orthorhombic Sr-Ca-Ni-Zn compound SrCaNi₅Zn₅ [Cmm2, #35] was studied in TPSS, where its volume equals 15.2 Å³ per atom.
Experiment gives NdGaO3 (Pnma) a volume of 11.44 Å³/atom (diffraction). Within SevenNet-0 (machine-learned potential), cubic neodymium gallium oxide NdGaO₃ [Pm3̄m, #221] is found to have a volume of 11.7 Å³ per atom.
orthorhombic tungsten platinum silicide WPtSi [Amm2, #38] was studied in SevenNet-l3i5 (machine-learned potential) (remark: doubtful: it relaxed to a cell whose proportions differ from the given one's by over 8%), where its volume equals 15.1 Å³ per atom.
monoclinic scandium indium aluminum nitride Sc₃InAlN₅ [Cm, #8] (+3.6% (100) biaxial strain) was studied in SevenNet-l3i5+D3(BJ) (machine-learned potential), where its volume equals 11.5 Å³ per atom.
trigonal lanthanum yttrium oxide La₅YO₉ [P3m1, #156] (+1.2% (0001) biaxial strain) was studied in MACE-MPA-0+D3(BJ) (machine-learned potential), where its volume equals 15.8 Å³ per atom.
In experiments on CdS (F-43m), the volume is 24.81 Å³/atom (diffraction). hexagonal cadmium sulfide CdS [P6̄m2, #187] was studied in PBE+D3(BJ), where its volume equals 20.6 Å³ per atom.
monoclinic MnNiB₂P₂ [Pm, #6] was studied in PET-OMat-S (machine-learned potential), where its volume equals 10.7 Å³ per atom.
When unstrained MgSiO3 (R-3) is measured, the volume is 8.75 Å³/atom (diffraction). akimotoite (MgSiO3) [R-3] (-1% uniaxial strain along [0001]) was studied in PET-OMat-S (machine-learned potential), where its volume equals 9.0 Å³ per atom.
monoclinic titanium vanadium oxide TiVO₄ [Pc, #7] (+3% (010) biaxial strain) was studied in PET-OMat-S (machine-learned potential), where its volume equals 10.9 Å³ per atom.
In experiments on unstrained ZrN (Fm-3m), the volume is 11.99 Å³/atom (diffraction). hexagonal zirconium nitride ZrN [P6₃/mmc, #194] (+0.8% (0001) biaxial strain) was studied in r²SCAN, where its volume equals 12.2 Å³ per atom.
Within PET-OMAD-S (machine-learned potential), trigonal Ti-Ta-Ru-Cu compound Ti₃Ta₃Ru₄Cu₂ [P3̄m1, #164] is found to have a volume of 14.7 Å³ per atom.
In experiments on unstrained Cu3PS4 (Pmn21), the volume is 17.52 Å³/atom (diffraction). Cu3PS4 [Pm] (-0.8% biaxial strain in the (001) plane) was studied in r²SCAN, where its volume equals 17.3 Å³ per atom.
When unstrained Sr2CuO3 (Immm) is measured, the volume is 14.54 Å³/atom (diffraction). orthorhombic strontium copper oxide Sr₂CuO₃ [Immm, #71] (+1% (001) biaxial strain) was studied in GGA-PBEsol, where its volume equals 14.5 Å³ per atom.
trigonal cadmium zinc telluride CdZnTe₂ [P3m1, #156] was studied in GGA-PBEsol, where its volume equals 31.1 Å³ per atom.
trigonal cadmium mercury selenide CdHg₂Se₃ [P3m1, #156] was studied in GGA-PBE, where its volume equals 30.5 Å³ per atom.
Within PBE+U, orthorhombic cadmium vanadium chromium oxide CdVCrO₄ [Cmcm, #63] is found to have a volume of 13.5 Å³ per atom.
Within rSCAN, monoclinic GeSi₂C₂Sn [Cm, #8] (+1.5% (100) biaxial strain) is found to have a volume of 15.6 Å³ per atom.
Measurements on BaSe (Fm-3m) at ambient pressure find a volume of 35.94 Å³/atom (diffraction). Within r²SCAN, rock-salt BaSe [Fm3̄m, #225] (under 1 GPa pressure) is found to have a volume of 36.2 Å³ per atom.
Experimentally, PtBi (P63/mmc) has a volume of 22.13 Å³/atom (diffraction). NiAs-type PtBi [P63/mmc] was studied in r²SCAN, where its volume equals 23.0 Å³ per atom.
In3NPAs [P3m1] was studied in LDA, where its volume equals 22.5 Å³ per atom.
orthorhombic Fe-Ga compound Fe₂Ga [Cmmm, #65] was studied in PET-OMat-S (machine-learned potential), where its volume equals 12.7 Å³ per atom.
orthorhombic zirconium titanium oxide Zr₃TiO₈ [Amm2, #38] was studied in MACE-MPA-0+D3(BJ) (machine-learned potential), where its volume equals 11.2 Å³ per atom.
tetragonal zinc lead selenide ZnPb₄Se₅ [I4̄m2, #119] was studied in GFN1-xTB (tight binding) (remark: doubtful: it relaxed to a cell whose proportions differ from the given one's by over 8%), where its volume equals 34.3 Å³ per atom.
Within r²SCAN+D3(BJ)-ATM, tetragonal cadmium zinc selenide CdZnSe₂ [P4̄m2, #115] is found to have a volume of 25.3 Å³ per atom.